DFT results

| compound | space group | case | lab value | method | volume [Å³ per atom] |
|---|---|---|---|---|---|
| SnVS4 | R3m, rhombohedral | - | - | r²SCAN+rVV10 | 20.1 |
| Ag3AsSe4 | P-43m, cubic | - | - | WC | 25.4 |
| Nb4B2SnAs | P-6m2, hexagonal | - | - | SevenNet-l3i5 (machine-learned potential) | 15.8 |
| EuY2O4I | P4/mmm | - | - | PBEsol | 17.8 |
| Li3TaTe4 | P-43m, cubic | - | - | r2SCAN | 36.6 |
| Ti6SnTe2 | P-62m, hexagonal | - | - | PET-OMat-S (machine-learned potential) | 19.0 |
| InGaN2 | P3m1 | -3% uniaxial strain along [0001] | - | r²SCANh | 13.2 |
| CdZnSeTe | R3m, rhombohedral | - | - | Stillinger-Weber (force field) | 28.1 |
| In4P2AsSb | P3m1, trigonal | (0001) plane strained biaxially by -1% | - | r2SCAN | 28.3 |
| BeCdGeTe4 | I-4, tetragonal | - | - | WC | 29.2 |
| magnetite (Fe3O4) | Fd-3m | at 10 GPa | Fe3O4 (Fd-3m) at ambient pressure: volume = 10.53 Å³/atom (8 K, diffraction) | HSE06 | 10.3 |
| ZrCu2Zn | Fm-3m | - | volume = 14.75 Å³/atom (diffraction) | HSEsol | 14.4 |